Formula & Symmetry & System & Functional & Remark & Result & experimental value \\
\hline
TeSe3O & P1 & +1% biaxial strain in the (010) plane & DFT-HSE06 & doubtful: two programs disagree under PBEsol & shortest center-to-vertex distance in the Te coordination polyhedron 1.824 Å; longest Te–X distance (X = first-shell neighbor) 2.671 Å & - \\
ScZrTaO6 & P42nm & +2.4% biaxial strain in the (001) plane & DFT-HSE06 & - & perpendicular strain ε⊥ along the (001) normal -1.352 % & - \\
Al4HfO10Ti & Amm2 & - & PBEsol+DMFT & - & largest persistent d-electron local moment in the paramagnet 0.000 μB; max. instantaneous d moment 1.171 μB & - \\
In3AlP3Sb & Pmm2 & - & optB88-vdW & - & minimum optical phonon frequency ω_min at the Γ point (imaginary modes negative) 56.91 cm⁻¹ & - \\
CdHgSe2 & Cm & +1.5% biaxial strain in the (001) plane & Stillinger-Weber (force field) & - & minimum optical phonon frequency ω_min at the Γ point (imaginary modes negative) 53.35 cm⁻¹ & - \\
AlRu3Ta & Cmcm & - & DFT (LDA) & - & E_f -0.37 eV atom⁻¹ & - \\
GeO4Pb & I4_1md & - & r2SCAN+rVV10 & - & conduction-band effective mass 0.13 m₀ & - \\
AlLi2O4Sc & I-42m & - & DFT-PBEsol & - & long-wavelength refractive index n∞ averaged over polarisation directions 1.824; extraordinary minus ordinary refractive index -0.102 & - \\
Hf3ScZr2 & P-62m & - & DFT-HSE06 & without LO-TO splitting & ω_max(Γ) 227 cm⁻¹ & - \\
Cl3K2Tl & Immm & - & RS-DDH & - & calculated energy gap 6.33 eV & - \\
wurtzite BeO & P63mc & +1.5% biaxial strain in the (11-20) plane & SCAN & - & V/N 7.0 Å3/atom & unstrained BeO (P63mc): volume = 6.90 Å³/atom (diffraction) \\
Ge3SiTa4Ti4 & Amm2 & -1.2% equibiaxial strain in (100) & DFT-PBEsol & - & minimum optical phonon frequency ω_min at the Γ point (imaginary modes negative) -48.60 cm⁻¹ & - \\
rhombohedral nickel carbide & - & +1.2% equibiaxial strain in (0001) & MACE-MPA-0 (machine-learned potential) & - & minimum optical phonon frequency ω_min at the Γ point (imaginary modes negative) 114.8 cm⁻¹ & - \\
YAgSe2 & C2/m & - & DFT-r2SCAN & - & total (electronic + ionic) dielectric constant 13.5 & - \\
TaSi3C4 & R3m & - & DFT (LDA) & - & average DOS within approximately ±0.2 eV of the Fermi level 0.346 states/eV per atom & - \\
strontium peroxide & C2/c & at 7.5 GPa & DFT-HSE06 & - & calculated min. direct gap 4.564 eV & - \\
Pb3S4Se2Sn3 & P3m1 & uniaxial [0001] strain of +2% & LAK & doubtful: it relaxed to a cell whose proportions differ from the given one's by over 8% & V/N 30.2 Å3/atom & - \\
HfNbO4 & I-4m2 & at 4 GPa & DFT-PBEsol & - & V/N 13.1 Å3/atom & - \\
BaCuGeSn2 & I4mm & - & DFT-PBEsol & - & average DOS within approximately ±0.4 eV of the Fermi level 0.278 states/eV per atom; GH 33.60 GPa; Young's modulus (Voigt–Reuss–Hill average) 85.13 GPa; elastic stiffness c11 97.22 GPa; elastic stiffness c12 45.59 GPa; elastic stiffness c13 40.91 GPa & - \\
AgInS4Zn2 & I-42m & - & WC & - & V/N 21.9 Å3/atom & - \\
BrO4Y3 & P4/mmm & - & rMS-RPBEl & - & reciprocal of the direction-averaged inverse hole effective mass 1.167 m₀ & - \\
B3Ga5P8 & R3m & - & DFT-r2SCAN & - & conduction-band effective mass 0.34 m₀ & - \\
AuBr2Cs3 & Immm & - & DFT-HSE06 & - & calculated energy gap 3.79 eV & - \\
Ge7Pb2Si & Cm & - & MACE-MPA-0 (machine-learned potential) & - & E_f 0.14 eV atom⁻¹ & - \\